Formula, Symmetry, Case, experimental value, Method, Remark, net spin moment [μB per atom]
CuMnSb, I-4m2, +1% biaxial strain in the (100) plane, -, DFT-PBE, -, 0.00
Cs2Ni2O3, P21/c, -, -, DFT (r2SCAN), -, 0.00
spinel nickel germanate, -, -, -, DFT-PBE, -, 0.57
GdYSi4, I-4m2, -, -, DFT (r2SCAN), -, 1.16
VPF, Cmmm, -, -, PW91, not the ground state, 0.41
Cs2AuMnF6, Fm-3m, -, -, PBE+U, -, 0.40
Fe5Au4Ag, Imma, -, -, DFT-PBE, -, 1.47
CoMgAl4O8, F-43m, -, -, HSE03, -, 0.21
Mn6ZnGaN2, Fm-3m, -, -, DFT (r2SCAN), -, 1.68
GdO2, Fm-3m, at 4 GPa, -, HSEsol, -, 2.00
Fe3Co, Pm-3m, on the lattice of Fe3Pt, unstrained Fe3Co (phase not stated): saturation moment per atom = 2.5 μB (approximate peak value of Fe-Co alloys near this composition), LAK, -, 2.70
TiMo2ReS8, P3m1, -, -, DFT (LDA), -, 0.00
VFeC, P3m1, "+1.6% uniaxial strain along [0001], other dimensions held", -, PW91, -, 0.43
LiEuPb, P63mc, -, -, PBE+U, -, 2.43
CoNi2Cu3, Pmmm, -3% uniaxial strain along [010], -, LDA (VWN), -, 0.44
double perovskite LiLa2RuO6, -, +0.75% biaxial strain in the (100) plane, -, DFT-PBE, not the ground state, 0.30
CaMn4O8, R-3m, -, -, DFT (r2SCAN), -, 0.77
CoPd, R-3m, +2% uniaxial strain along [0001], "unstrained CoPd (Fm-3m): saturation moment per atom = 1.16 μB (extrapolated to 0 K and infinite field, magnetic induction)", LAK, -, 1.10
lithium nickel oxide (LiNiO2), P4/mmm, on the lattice of LiTiO2, -, DFT-PBEsol, doubtful, 0.11
VW3S4Se4, P3m1, -, -, PBE+D3(BJ), -, 0.07
barium iron niobate (Ba2FeNbO6), P4/mmm, -, -, HSEsol, not the ground state, 0.50
Sr4Ni2O7, Cmce, -, -, PBE+U, -, 0.15
V4PbO8, C2/m, -, -, DFT (r2SCAN), -, 0.14
Li2Cr2TeO6, C2/m, -, -, PBE+U, -, 0.00
MnFePd3Pt3, Amm2, -, -, PW91, -, 1.07
HfWTi2O8, Cmmm, -3% uniaxial strain along [100], -, PBEsol+U, -, 0.17
VNbSe4, Cmmm, -2% biaxial strain in the (001) plane, -, MS2, -, 0.27
FeCoPtNi, Pmmm, -, "Fe0.25Co0.25Ni0.25Pt0.25 (alloy, Fm-3m): saturation moment per atom = 1.456 μB (50 K, isothermal magnetization curve)", DFT-PBEsol, -, 1.40
CsRb2CoF6, P-1, -, -, PBE+U, -, 0.40
Mn2NiCd, P4/mmm, -, -, vdW-DF2, -, 2.01
Mg2CeLa, Fm-3m, +0.5% biaxial strain in the (001) plane, -, DFT-PBEsol, -, 0.22
MnPtNi6, P4/mmm, +2% uniaxial strain along [110], -, DFT-PBEsol, doubtful, 0.83